First-principles data

ordered CaBr0.5I1.5 in P3m1, #156 by PBE+D3(BJ) -> calculated direct band gap 4.201 eV
Li2InMg in Fm-3m, #225, at 2 GPa by WC -> density of states N(E) averaged over approximately EF ± 0.2 eV 0.286 states/eV per atom
SrAl2ZrO6 in P4/mmm, #123 by DFT (PBEsol) -> hole eff. mass (directional harmonic avg.) 0.776 m_0
ordered ScTa0.5Nb0.5O4 in P2, #3, shear strain of +6.75% between the [010] and [100] directions by optB88-vdW -> total energy per atom referenced to zero strain 11.97 meV/atom, τ 4.795 GPa
ordered Ta0.5Nb0.5WSe4 in P-6m2, #187 by GFN1-xTB (tight binding) -> cell volume per atom 18.4 A^3/atom
CoFe in Cmmm by AM05 -> density of states N(E) averaged over approximately EF ± 0.2 eV 0.961 states/eV per atom, mean magnitude of the group velocity on the Fermi surface 3.316 10⁵ m/s, spin polarization near the Fermi level -67.22 %, maximum local spin moment 2.554 μB [measured: CoFe (Pm-3m): ordered moment = 2.8 μB (for Fe, ordered alloy, approximate, neutron diffraction and magnetization)]
rock-salt TiC by DFT (PBEsol) (remark: without LO-TO splitting) -> highest-frequency Γ mode without LO–TO splitting 542 cm-1
NbTe2, freestanding sheet by r2SCAN meta-GGA -> density of states N(E) averaged over approximately EF ± 0.2 eV 0.990 states/eV per atom
Pb3Ti2ZrO9 in P4/mmm by DFT (PBEsol) -> cell volume per atom 12.8 A^3/atom
Ag2Sb in R-3m, #166 by DFT (PBE) -> density of states N(E) averaged over approximately EF ± 0.2 eV 0.291 states/eV per atom, mean magnitude of the group velocity on the Fermi surface 11.14 10⁵ m/s
rock-salt PbTe in Fm-3m, #225 by HSE06@PBE -> calculated direct band gap 1.143 eV [measured: smallest direct gap = 0.32 eV (rocksalt, 300 K, direct)]
GeTiO4 in Cmmm by r2SCAN meta-GGA -> calculated bandgap 1.71 eV
WTaSe2Te2 in P-6m2 by rev-vdW-DF2 -> lattice parameter a 3.487 Å, lattice constant c 13.48 Å, theoretical density 9.103 g/cm³, average nearest-neighbor distance 2.673 Å
Al3AsSb2 in Imm2, #44, +2.4% biaxial strain parallel to (001), zero out-of-plane strain by HSE06@PBE -> calculated direct band gap 1.685 eV
AlAs by DFT (PBEsol) -> cell volume per atom 22.8 A^3/atom [measured: volume = 22.67 Å³/atom (diffraction)]
ordered In0.75Ga0.25P in P3m1, #156, under uniaxial strain of +2% in the [1-100] direction by HSE06@PBE -> calculated bandgap 0.96 eV [measured: In0.75Ga0.25P (P63mc): band gap = 1.6 eV (nanostructure, 10 K, photoluminescence assigned to band-to-band emission)]